Simulation summary

## cubic Ga<sub>27</sub>GeAs<sub>26</sub> [No. 216]
r2SCAN meta-GGA results
modulus of rigidity (G): 42 GPa
E-modulus: 105 GPa

## D022-scandium trialuminide
r2SCAN+rVV10 results
modulus of rigidity (G): 74 GPa
E-modulus: 174 GPa
experimental value: ScAl3 (L1_2, Pm-3m): shear modulus = 68 GPa (298 K); ScAl3 (Pm-3m): Young's modulus = 164.2 GPa (polycrystal, ultrasonic pulse echo)